Computed values

HSE06 gives ZrPtIn5 (P4/mmm) a theoretical band gap of 0.0 eV.
PBEsol predicts that Hf4CN3 (P4/mmm) has a formation energy of -1.7 eV per atom.
PBEsol gives HgAlPSe (R3m) a theoretical band gap of 0.5 eV.
PBEsol predicts that Pb2SSe (R-3m) has a shear modulus (Hill average) of 31.55 GPa, a Young's modulus (Hill average) of 79.87 GPa, an elastic constant C11 of 97.04 GPa, an elastic constant C12 of 29.43 GPa and an elastic constant C13 of 44.38 GPa.
MS-B86bl gives NiO2F2 (P-1) (under uniaxial strain of -1.2% in the [010] direction) a theoretical band gap of 1.1 eV.
PBEsol gives W5NbAl2 (P-4m2) a resistivity at 300 K of 24 μΩ cm.
PBEsol gives Li5CuO4 (C2/m) (-0.5% biaxial strain parallel to (100)) an energy relative to the unstrained cell of 0.232 meV/atom and a mean in-plane stress, positive in tension of -0.801 GPa.
r²SCAN gives B3N2P (Imm2) (+3.6% biaxial strain parallel to (100)) a lowest optical phonon at the zone centre (negative if imaginary) of 386.1 cm⁻¹.
LDA predicts that MgGaAlSeS2Te (P1) (+1.6% biaxial strain in the (001) plane) has an energy relative to the unstrained cell of 1.555 meV/atom and a mean in-plane stress, positive in tension of 0.634 GPa.
HSE06 gives Sn3PbSi (R3m) a density of states within about 0.2 eV of the Fermi level of 0.059 states/eV per atom.
PBEsol+DMFT gives Ca2CoPt3 (C2/m) a theoretical band gap of 0.0 eV.
PBEsol gives Ag4TiS4 (I-42m) a mean electronic relative permittivity of 8.262 and a long-wavelength refractive index (mean over directions) of 2.874.
r2SCAN+D3(BJ) gives In4Se3S (R3m) (remark: without LO-TO splitting) a highest zone-center phonon frequency of 267 cm⁻¹.
GW (G0W0@HSE06) gives GaAl3N4 (Amm2) (under uniaxial strain of +1% in the [100] direction) a theoretical band gap of 4.9 eV. Experiment gives GaAl3N4 (alloy, P63mc) a band gap of 5.2 eV (film, doped, 295 K, photoluminescence).
LDA gives Ag2ZnSiS3Se (Cm) a theoretical band gap of 0.9 eV.
r²SCAN predicts that BiCuSeO (P4/nmm) (remark: without LO-TO splitting) has a highest zone-center phonon frequency of 419 cm⁻¹.
evGW0@r2SCAN gives SrCaAgP (F-43m) a theoretical smallest direct gap of 0.293 eV.
rVV10 gives orthorhombic silicon disulfide (Ibam) (under uniaxial strain of -1.5% in the [100] direction) a lowest optical phonon at the zone centre (negative if imaginary) of 85.53 cm⁻¹.
r²SCAN predicts that Ba2NiPt2 (P-3m1) has a formation energy of -0.5 eV per atom.
PET-OMat-S (machine-learned potential) predicts that Tl2BiAsTe4 (P2/m) has a formation energy of -0.2 eV per atom.
rVV10 predicts that dehydroxylated pyrophyllite (Al2Si4O11) (+0.75% biaxial strain parallel to (001)) has a volume of 13 Å³ per atom. In the lab, unstrained Al2Si4O11 (P-1) shows a volume of 13.06 Å³/atom (diffraction).
r²SCAN predicts that InCu3O2 (R-3m) (at a pressure of 10 GPa) has a density of states within about 0.2 eV of the Fermi level of 0.115 states/eV per atom, a Drude plasma energy (mean over directions) of 2.568 eV, a Drude plasma energy (in the basal plane) of 2.883 eV, a Drude plasma energy (along c) of 1.778 eV, a resistivity times mean free path, ρλ (mean over directions) of 44.87 10⁻¹⁶ Ω m² and a resistivity times mean free path, ρλ (in the basal plane) of 36.57 10⁻¹⁶ Ω m².
EAM (force field) gives PdPt (C2/m) a lowest optical phonon at the zone centre (negative if imaginary) of 78.91 cm⁻¹.
PBEsol predicts that Ni6TaSb (Cmmm) has a bulk modulus of 219 GPa.